First-principles data

* Cu2ZnSnS4 (I-42m), neutral Zn-on-Sn antisite, 32-atom cell: r²SCAN (remark: doubtful: the moment doesn't fit the electron count, so bands are partly filled on this k-mesh) total magnetization of the cell 0.742 μB, maximum site-projected spin moment 0.054 μB
* orthorhombic platinum monogermanide(010) surface, 3.7 Å thick layer: GGA-PBE work function 4.89 eV
* La8SnPb5 (No. 82): SCAN (remark: doubtful: it includes the strain energy of another functional's geometry) alloy formation enthalpy from the I-43d parent compounds La4Pb3 and La4Sn3 0.094 meV atom⁻¹
* Sc3In2N5 (No. 12): SevenNet-l3i5 (machine-learned potential) (remark: without LO-TO splitting) highest optical phonon frequency at Γ 546 1/cm
* Si2CGe (P3m1), (11-20) surface, 6.8 Å film: GGA-PBEsol average nearest-neighbor distance ⟨d_NN⟩ 1.996 angstrom, film thickness measured between the outermost atomic centers 6.786 angstrom, minimum distance between any two atoms 1.825 angstrom
* TiVSi4 (No. 38): GGA-PBE electronic DOS in a window of about ±0.2 eV centered on the Fermi energy 0.492 states/eV per atom
* W3S5Te, neutral W vacancy defect (next to 5 S and 1 Te) in a sheet, 27-atom supercell: r²SCAN (remark: doubtful) E_vac − E_CBM 4.85 eV
* InGaTe5 (No. 82): GGA-PBE (remark: doubtful) conduction-band effective mass 0.21 m_e
* WMoTe4 (No. 31), atomically thin sheet, layer count 2: DFT-LDA (remark: doubtful: the result may have an error that comes from the set-up or the analysis) work function 4.68 eV
* trigonal antimony triiodide, atomically thin sheet, layer count 3: PBE+D3(BJ) ionization potential 5.98 eV
* Fe4S2TeSe, atomically thin sheet: GGA-PBE (remark: doubtful) average nearest-neighbor distance ⟨d_NN⟩ 2.226 angstrom, vertical height h between the lowest and highest atoms 2.796 angstrom, unit-cell parameter a 5.209 angstrom, average bond length from Se to its 4 closest atoms 2.316 angstrom, average bond length from Te to its 4 closest atoms 2.485 angstrom
* W2MoReSe7S, sheet: r²SCAN (remark: doubtful: it includes the strain energy of another functional's geometry) alloy formation energy referenced to the corresponding W2MoReS8 and W2MoReSe8 sheets 14.45 meV atom⁻¹
* W4Mo(010) surface (No. 69), 8.9 Å thick layer: GGA-PBE calculated E_gap 0.00 eV
* stishovite (silicon dioxide) (No. 136), (110) facet, 5.9 Å thick layer: r²SCAN E_vac − E_CBM 3.50 eV; vs lab value: SiO2 (amorphous): electron affinity 0.9 eV (300 K, approximate)
* InAl2P3(11-20) surface (No. 156), 8.0 Å thick layer: HSEsol calculated minimum direct band gap 2.284 eV
* yttrium orthoaluminate (YAlO3) (No. 167): GGA-PBE cell volume per atom 10.4 Å³/atom; vs lab value: YAlO3 (P63/mmc): volume 12.34 Å³/atom (diffraction)
* Cs3KAg4O4 (Imm2): MACE-MPA-0 (machine-learned potential) enthalpy of formation -0.87 eV atom⁻¹
* KNaTe(001) surface (No. 62), 13.9 Å thick layer: r²SCAN surface energy 0.32 J m⁻²
* FeSc2S4 (Fd-3m): MS2 magnetic moment 0.57 Bohr magnetons per atom
* Cu3AlIn2O6(010) surface (No. 12), 4.7 Å thick layer: MACE-MPA-0 (machine-learned potential) surface energy 1.04 J m⁻²
* Ge2TeSe (Pmc21), sheet, 1 layer: PBE0@PBE calculated E_gap 1.80 eV
* Fe3HgC (No. 221): GGA-PBE (remark: doubtful) electronic DOS in a window of about ±0.4 eV centered on the Fermi energy 1.059 states/eV per atom
* WMoSi4 (No. 65): r²SCAN enthalpy of formation -0.38 eV atom⁻¹
* NbTaAl6 (No. 65), Cd-for-Al substitution (site 2 of 3), 1 out of 24: GGA-PBEsol electronic DOS in a window of about ±0.4 eV centered on the Fermi energy 0.214 states/eV per atom